Simulation summary

CaH$_2$O$_2$, nanosheet, -1.5% in-plane biaxial strain | HSE06@PBE | theoretical minimum direct energy gap: 5.370 eV
BiN$_2$OSb (Cc, No. 9), sheared by +3.6% between the [010] and [001] axes | GGA-PBEsol | theoretical minimum direct energy gap: 0.614 eV
WMoSSe3 (P3m1), +3% biaxial strain in the (0001) plane | HSE06@PBE | theoretical minimum direct energy gap: 1.452 eV
Ir$_2$MgO$_4$ (Fd$\bar{3}$m, No. 227) | HSE06@PBE | theoretical minimum direct energy gap: 2.697 eV
HgPbSeTe (R3m, No. 160) | HSEsol | theoretical minimum direct energy gap: 0.828 eV
CsF$_2$I (R$\bar{3}$m, No. 166) | GGA-PBE | theoretical minimum direct energy gap: 2.710 eV
Al$_3$Ga$_4$P$_7$ (R3m, No. 160) | HSEsol | theoretical minimum direct energy gap: 2.671 eV
As$_2$In$_5$P$_3$ (R3m, No. 160) | r²SCAN | theoretical minimum direct energy gap: 0.560 eV [measured: As2In5P3 (alloy, F-43m): band gap 0.93 eV (film, 4 K, photoluminescence)]
4H-tin diselenide, (0001) biaxial strain, ε = -3% | PBEsol+D3 (remark: doubtful: the gap is so narrow that the bands may be crossed or inverted) | theoretical minimum direct energy gap: 0.452 eV [measured: unstrained SnSe2 (CdI2 type, P-3m1): smallest direct gap 1.62 eV (single crystal, 300 K, forbidden direct transitions, optical absorption edge)]
cubic barium zirconate (Pm$\bar{3}$m, No. 221), (001)-plane biaxial strain: +3%, cell clamped out of plane | GW (G₀W₀@PBEsol) | theoretical minimum direct energy gap: 4.708 eV [measured: unstrained BaZrO3 (cubic perovskite, Pm-3m): smallest direct gap 4.86 eV (UV-visible transmittance)]
In2Ga2Se3Te (P3m1), +2.4% shear strain between [11-20] and [0001] | HSE | theoretical minimum direct energy gap: 0.598 eV
RbScF4 (P4/mbm) | DFT-LDA | theoretical minimum direct energy gap: 6.250 eV
Cs2TlBiBr6 (Fm-3m), -2.25% biaxial strain in the (001) plane, other dimensions held | HSE06@PBE | theoretical minimum direct energy gap: 1.903 eV
STeZn$_2$ (R3m, No. 160) | RPBE | theoretical minimum direct energy gap: 0.386 eV
zinc-blende gallium phosphide, uniaxial strain ε = -2% along [110] | GW (G₀W₀@PBE) | theoretical minimum direct energy gap: 2.695 eV [measured: unstrained GaP (zincblende, F-43m): smallest direct gap 2.78 eV (300 K, at zone centre)]
Mg3Cd2O5 (I4/mmm), +2.4% biaxial strain in the (100) plane, other dimensions held | GGA-PBEsol | theoretical minimum direct energy gap: 1.690 eV
C$_2$GeSi (P3m1, No. 156) | HSE06@PBE | theoretical minimum direct energy gap: 4.257 eV
cubic aluminum fluoride, (001) biaxial strain, ε = -1% | GW (G₀W₀@PBE) | theoretical minimum direct energy gap: 13.48 eV [measured: unstrained AlF3 (R-3c): band gap 11.0 eV (approximate value)]
CsReN2F2 (C2/c) | PBE0@PBE | theoretical minimum direct energy gap: 2.650 eV
orthorhombic BaCaSn2O6 (Amm2) | HSE03 | theoretical minimum direct energy gap: 3.385 eV
LaYAl2O6 (Imm2) | GW (G₀W₀@PBE) | theoretical minimum direct energy gap: 6.078 eV
MgZn2Se3 (P3m1), on the lattice of MgZn2S3 | HSE06@PBE | theoretical minimum direct energy gap: 3.263 eV
Hf$_2$KO$_6$Y (Amm2, No. 38) | RPBE | theoretical minimum direct energy gap: 4.516 eV
AsGa$_2$In$_3$P$_4$ (R3m, No. 160) | DFT-LDA | theoretical minimum direct energy gap: 0.146 eV